Simulation summary

Zn$_5$Pt$_2$Y$_4$ (P2/m) by r²SCAN → formation enthalpy -0.64 eV per atom
Al$_2$TaTi$_3$N$_2$ (P3m1) by r²SCAN → formation enthalpy -1.17 eV per atom
Rb2AcReN4 (Pmn21) by HSE → theoretical bandgap energy 3.01 eV
PuPdSrSe$_3$ (Cmcm) by r²SCAN → total magnetic moment per atom 0.67 Bohr magnetons per atom
MnGe (P6$_3$/mmc) by r²SCAN → bulk modulus 93 GPa; vs measured: MnGe (cubic B20, P213): bulk modulus = 106 GPa (powder, neutron diffraction under pressure)
beta-HgI$_2$O$_6$ by HSE → theoretical smallest direct gap 4.29 eV, theoretical band gap in the presence of spin-orbit coupling 4.19 eV, theoretical lowest direct bandgap including spin-orbit interaction 4.21 eV
OsCs$_2$O$_3$ (P6$_3$/mmc) by r²SCAN+rVV10 → volume 27.2 A^3/atom
WTa$_2$ (P-3m1) by r²SCAN → DOS at E$_F$ with SOC 0.99 per eV per atom, cohesive energy E$_c$ including the spin-orbit interaction 7.60 eV per atom
YLa$_2$SrS$_4$ (P2/m) by r²SCAN → shortest Y–S bond length 2.82 Å, shortest La–S bond length 2.91 Å, shortest Sr–S bond length 2.91 Å
C$_{19}$H$_{17}$NS (P-1) by r²SCAN+rVV10 → shortest H–N bond length 1.01 Å, shortest C–H bond length 1.08 Å, first-neighbor distance r(C–C) 1.39 Å, shortest N–S bond length 1.69 Å
RhPtF$_6$ (P-1) by r²SCAN shifted to the HSE06 gap → theoretical optical absorption onset relative to E$_g$ 0.18 eV, photon energy at which the direct absorption coefficient reaches 10 μm⁻¹ 3.07 eV, direct absorption coefficient at 589 nm 0.00 per μm, ideal PCE at 0.5 μm absorber thickness (direct transitions only) 13.6 %
IrCa$_3$O$_6$ (R-3) by r²SCAN → CBM effective mass 5.80 m0
Ce2SCl4 (C2/c) by r²SCAN+U → number of 5d electrons per cerium atom in filled states 1.6, number of 4f electrons per cerium atom in filled states 1.2, band center ε_4f − E$_{VBM}$ of occupied Ce states -0.21 eV, number of 3p electrons per sulfur atom in filled states 4.6, band center ε_3p − E$_{VBM}$ of occupied S states -1.75 eV, number of 3p electrons per chlorine atom in filled states 5.4
NiV$_5$P$_6$O$_{24}$ (P1) by r²SCAN+U → theoretical smallest direct gap 0.23 eV
LaSr$_3$ (P6$_3$/mmc) by r²SCAN → total magnetic moment per atom 0.28 Bohr magnetons per atom
C$_{10}$H$_8$N$_2$O$_7$P$_2$Sn$_3$ (P-1) by r²SCAN+rVV10 → volume 12.2 A^3/atom